When ZnCo2O4 (space group Fd-3m) is calculated with HSE06+D3, the enthalpy of formation is -1.49 eV/atom. When Ta2NiS5 (space group Cmcm) is calculated with revPBE (remark: it relaxed far from the starting structure), the enthalpy of formation is -0.90 eV/atom. We ran HSEsol on Cs₂HgCl₄ (space group Pnma) and found that its enthalpy of formation is -1.58 eV/atom. When cotunnite-type PbBr₂ (space group Pnma) is calculated with BEEF-vdW, with its ensemble's spread, the enthalpy of formation is -0.98 eV/atom. In experiments on it, the formation enthalpy is -278.7 kJ/mol (standard enthalpy quoted from a thermochemical table).